Computed values

According to PBEsol, NbO4P (Cmmm) has a volume of 9.4 Å³ per atom.
At the HSE06@PBE level, MoSeTe3W (P3m1) shows a calculated band gap of 1.06 eV.
At the PBEsol level, B2 NiMn (Pm-3m) (at 16 GPa) shows a density of states at the Fermi level of 0.838 states/eV per atom, a mean Fermi velocity of 3.449 10⁵ m/s, a spin polarisation near the Fermi level of -62.94 % and a largest spin moment on one atom of 3.321 μB.
At the PBE+D3 level, wurtzite cadmium sulfide (remark: doubtful) shows a mean electronic relative permittivity of 6.177 and a long-wavelength refractive index (mean over directions) of 2.485. Measurements on it find an electronic permittivity of 5.2 and a refractive index of 2.529 (wurtzite).
According to PBE, perovskite barium stannate has a density of 6.869 g/cm³, a mean distance to the nearest neighbour of 2.268 Å, a lattice constant a of 4.189 Å and a mean distance from the Sn site to its 6 nearest neighbours of 2.094 Å. Measurements on it find a density of 7.24 g/cm³ and a = 4.108 Å (cubic perovskite).
At the PET-OMat-S (machine-learned potential) level, HfVN2 (P-3m1) shows a formation energy of -1.15 eV per atom.
According to PBEsol, MgNb2O6 (magnesium niobate) (Cmmm) (remark: doubtful) has a hole mass (harmonic mean over directions) of 1.279 m_e.
According to PBE, BiNa2O6Ta (P4/mmm) (+2% axial strain in the [100] direction) has a lattice constant c of 8.159 Å, a density of 6.388 g/cm³, a mean distance to the nearest neighbour of 2.172 Å, a shortest distance from Bi to its first shell of neighbours of 2.036 Å, a longest distance from Bi to its first shell of neighbours of 2.130 Å and a mean transverse strain of -0.200 %.
At the LAK level, KBi2 (Fd-3m) shows a volume of 38.9 Å³ per atom.
At the optB88-vdW level, SnCdO2 (P4mm) (remark: doubtful: it relaxed to a cell whose proportions differ from the given one's by over 8%) shows a volume of 17.2 Å³ per atom.
According to PBE0@PBE, a 2D sheet of BiS3Sb has a calculated smallest direct gap of 2.330 eV.
At the PBE level, B2 CoFe (Pm-3m) (-3.6% biaxial strain in (001), no Poisson relaxation) shows a density of states within about 0.2 eV of the Fermi level of 0.766 states/eV per atom, a mean Fermi velocity of 3.671 10⁵ m/s, a spin polarisation near the Fermi level of -62.84 % and a largest spin moment on one atom of 2.627 μB. Experiment gives unstrained CoFe (Pm-3m) an ordered moment of 2.9 μB (for Fe).
At the MACE-MPA-0+D3(BJ) (machine-learned potential) level, rhombohedral bismuth selenide shows a volume of 28.3 Å³ per atom. In experiments on Bi2Se3 (R-3m), the volume is 28.38 Å³/atom (diffraction).
At the PBEsol0 level, Ga4Te2SeS (P3m1) (+2.4% biaxial strain in the (0001) plane, other dimensions held) (remark: doubtful: the step to a band edge, which was taken from another method's bands, may not hold here) shows a calculated smallest direct gap of 1.003 eV.
At the LDA level, ZrVRe (Imma) shows a calculated band gap of 0.00 eV.
According to PBE, O4TiW (I-4m2) (under biaxial strain of +2% in the (001) plane) has a density of states within about 0.2 eV of the Fermi level of 0.412 states/eV per atom, an energy relative to the unstrained cell of 17.02 meV/atom and a mean in-plane stress, positive in tension of 11.44 GPa.
According to GFN1-xTB (tight binding), GeN8Si5 (Pm) (-4.5% biaxial strain in (001), no Poisson relaxation) has a hole mass (harmonic mean over directions) of 2.132 m_e, an energy relative to the unstrained cell of 68.00 meV/atom and a mean in-plane stress, positive in tension of -22.63 GPa.
According to HSE06@PBE, GeIn2O7Si (Cm) (+6.75% shear deformation between [001] and [010]) has a calculated smallest direct gap of 4.257 eV.
At the PBEsol level, a 2D sheet of Bi2Te3 (bismuth telluride) shows a calculated smallest direct gap of 1.156 eV.
At the LDA level, In3AlO6 (R3) (+1.6% biaxial strain in the (0001) plane, other dimensions held) shows a calculated smallest direct gap of 1.289 eV.
At the PBE level, F4FeMg (Cmmm) shows a formation energy of -2.72 eV per atom.
According to PBE, NiSiTa (F-43m) has an elastic constant C44 of 74.28 GPa, a Poisson's ratio (Hill average) of 0.331, a longitudinal speed of sound in a polycrystal of 5.373 km/s, a transverse speed of sound in a polycrystal of 2.703 km/s and an elastic Debye temperature of 364.5 K.
At the PET-OMAD-S (machine-learned potential) level, Ge2N2O (Cmc21) shows a volume of 13.8 Å³ per atom. When it is measured, the volume is 13.68 Å³/atom (diffraction).
At the SevenNet-0 (machine-learned potential) level, Zr2CN (R-3m) (+1.5% biaxial strain in the (0001) plane) shows a volume of 13.0 Å³ per atom.
According to PBE, HfO8Ti3 (Cm) has a calculated band gap of 2.88 eV.
According to PBEsol, Cr2N7Ti5 (C2/m) (C2/m ordering, 38% unlike pairs) has a density of states within about 0.4 eV of the Fermi level of 0.437 states/eV per atom, a spin polarisation near the Fermi level of -9.14 % and a largest spin moment on one atom of 1.741 μB.
According to PBE, HfO8Si3 (C2) has a calculated band gap of 5.10 eV.
According to PBE+D3(BJ), PtS4Ti (P2/m) (pressurized to 1.5 GPa) has a lattice constant a of 5.297 Å, a lattice constant b of 3.470 Å, a lattice constant c of 5.740 Å, a density of 5.846 g/cm³, a mean distance to the nearest neighbour of 2.404 Å and a shortest distance from Ti to its first shell of neighbours of 2.404 Å.
According to PBE+U, La2Mn6O13Sr4 (Fmmm) has a formation energy of -2.61 eV per atom.
According to vdW-DF-cx, BiMnNa (P4/nmm) (under biaxial strain of +1.5% in the (110) plane) has a largest spin moment on one atom of 4.182 μB. Experimentally, unstrained BiMnNa (PbFCl type, P4/nmm) has an ordered moment of 4.58 μB (for Mn, extrapolated to 0 K).
According to PBE, C2Si (P3m1) (-1.2% biaxial strain in the (0001) plane) has a volume of 8.8 Å³ per atom.
At the PBE level, Al3AsPSb (P3m1) (remark: without LO-TO splitting) shows a highest zone-center phonon frequency of 407 cm⁻¹.